crystal; symmetry; case; theory; calculated minimum direct band gap [eV]; experiment
Mo2SSe2Te; P3m1, no. 156; sheared by +2.25% between the [11-20] and [0001] axes; DFT-HSE06; 1.188; -
cubic perovskite strontium hafnate; -; -; PBE0@PBE; 6.553; SrHfO3 (Pnma): band gap 6.1 eV (film, spectroscopic ellipsometry)
ScTaO4 (scandium tantalate); I-4m2, no. 119; -; DFT-HSE06; 4.473; -
B1 lanthanum nitride; -; -; DFT-r2SCAN; 0.225; -